{"formula": "Na₃LaO₃", "sg": "Pm-3m, no. 221", "xc": "r²SCAN", "heat of formation [eV atom⁻¹]": -2.21}
{"formula": "RbCuO₂", "sg": "Cmcm, no. 63", "xc": "r2SCAN+U", "heat of formation [eV atom⁻¹]": -1.12}
{"formula": "CdCrO(AsO₄)", "sg": "C2/c, no. 15", "xc": "r2SCAN+U", "computed energy band gap [eV]": 1.41}
{"formula": "InAlN2", "sg": "Pna21", "case": "(110) surface", "xc": "r²SCAN", "surface energy [J/m²]": 1.89}
{"formula": "BeSeO₄", "sg": "I-4, no. 82", "xc": "derived from diffusion Monte Carlo on cohesion (with LDA's fixed nodes) and from the RPA on formation and cohesion (on r2SCAN's orbitals)", "RPA underestimation of the cohesive energy [eV atom⁻¹]": 0.23}
{"formula": "BaSrSiO4", "sg": "P21/m", "case": "(10-1) surface", "xc": "r²SCAN", "surface energy [J/m²]": 0.49}
{"formula": "SbTeBr", "sg": "Pnma, no. 62", "xc": "r2SCAN+rVV10", "calculated density [g cm⁻³]": 5.54, "E_hull (compound itself excluded from the hull) [meV per atom]": 9, "cohesive energy [eV atom⁻¹]": 2.62}
{"formula": "Zr5Bi", "sg": "R32", "case": "(11-20) surface", "xc": "r²SCAN", "surface energy [J/m²]": 1.42}
{"formula": "Mn₆NiPdN₂", "sg": "P4/mmm, no. 123", "xc": "r²SCAN", "calculated density [g cm⁻³]": 7.15, "E_hull (compound itself excluded from the hull) [meV per atom]": 27, "cohesive energy [eV atom⁻¹]": 4.22, "density of states at the Fermi level [per eV per atom]": 0.45}
{"formula": "AlV₃O₉", "sg": "C2/c, no. 15", "xc": "r²SCAN", "compression modulus [GPa]": 50}
{"formula": "(10-10)-oriented ScMgIn surface", "sg": "P-62m, no. 189", "xc": "r²SCAN", "surface energy [J/m²]": 1.14}
{"formula": "(001)-oriented SrAl₂SiO₃N₂ surface", "sg": "P2₁2₁2₁, no. 19", "xc": "r²SCAN", "surface energy [J/m²]": 1.49}
{"formula": "full-Heusler Co₂CrAl", "observed": "saturation moment per atom = 0.388 μB (ground state)", "xc": "r²SCAN", "total magnetic moment per atom [μ_B/atom]": 0.75}
{"formula": "wurtzite-derived Mg₂PN₃", "observed": "volume = 10.87 Å³/atom (diffraction)", "xc": "r2SCANh", "cell volume per atom [A^3/atom]": 10.7}
{"formula": "GdAg₂In", "sg": "Fm-3m, no. 225", "xc": "r²SCAN", "maximum atomic magnetic moment μ_max [Bohr magnetons]": 7.13, "volume magnetization μ_0M [T]": 0.00, "magnitude of the spin polarization at the Fermi level [%]": 0.00, "lowest energy among non-FM spin configurations, referenced to FM [meV per magnetic atom]": -14}
{"formula": "cubic K₂Sn₂O₃", "xc": "r²SCAN", "total magnetic moment per atom [μ_B/atom]": 0.00}
{"formula": "MgFeO(BO₃)", "sg": "Pnma, no. 62", "xc": "r2SCAN+U", "modulus of elasticity in shear [GPa]": 76, "elastic modulus [GPa]": 196}
{"formula": "layered LiCoO₂", "observed": "bulk modulus = 149 GPa", "xc": "r²SCAN", "compression modulus [GPa]": 165}
{"formula": "L21 Ni₂TaGa", "xc": "the RPA on a reaction (on r2SCAN's orbitals, with some energies from r2SCAN)", "remark": "from its rivals", "−ΔE_RPA for N₂ uptake [eV per molecule]": 4.08}
{"formula": "Cu2InGaS4", "sg": "I-42m", "xc": "r2SCAN+rVV10", "cell volume per atom [A^3/atom]": 19.6}
{"formula": "La₂InGa₂", "sg": "Cmmm, no. 65", "xc": "r²SCAN", "total magnetic moment per atom [μ_B/atom]": 0.00}
{"formula": "(010)-oriented SF₆ surface", "sg": "C2/m, no. 12", "xc": "r2SCAN+rVV10", "ionization energy [eV]": 10.60}
{"formula": "Sr₄Zn", "sg": "I4/mmm, no. 139", "xc": "r²SCAN", "compression modulus [GPa]": 16}
{"formula": "D024 ZrPt₃", "sg": "P6₃/mmc, no. 194", "observed": "formation enthalpy = -552 kJ/mol (298 K)", "xc": "r²SCAN", "heat of formation [eV atom⁻¹]": -1.12}
{"formula": "Li₂MgGeTe₄", "sg": "I-4, no. 82", "xc": "r²SCAN", "compression modulus [GPa]": 27}
{"formula": "Mg2O(OH)2", "sg": "P-3m1", "xc": "the RPA on the volume (on r2SCAN's orbitals)", "RPA equilibrium volume [A^3/atom]": 8.53}
{"formula": "SrV₄O₈", "sg": "C2/m, no. 12", "xc": "r2SCAN+U", "remark": "the magnetic order is undecided", "total magnetic moment per atom [μ_B/atom]": 0.46}
{"formula": "Ti₁₀CoAs₅", "sg": "I422, no. 97", "xc": "r²SCAN", "heat of formation [eV atom⁻¹]": -0.88}
{"formula": "CdZnMnTe₃", "sg": "Imm2, no. 44", "xc": "r2SCAN+rVV10", "heat of formation [eV atom⁻¹]": -0.52}
{"formula": "K₂Mn₃O₇", "sg": "P-1, no. 2", "xc": "HSE", "computed energy band gap [eV]": 3.41}
{"formula": "kesterite-type Cu₂ZnSiTe₄", "observed": "Cu2ZnSiTe4 (stannite, I-42m): density = 5.77 g/cm³ (300 K, X-ray)", "xc": "r2SCAN+rVV10", "calculated density [g cm⁻³]": 5.80, "cohesive energy [eV atom⁻¹]": 3.31}
{"formula": "CsK2Cu3As2", "sg": "R-3m", "xc": "r²SCAN", "cell volume per atom [A^3/atom]": 26.0}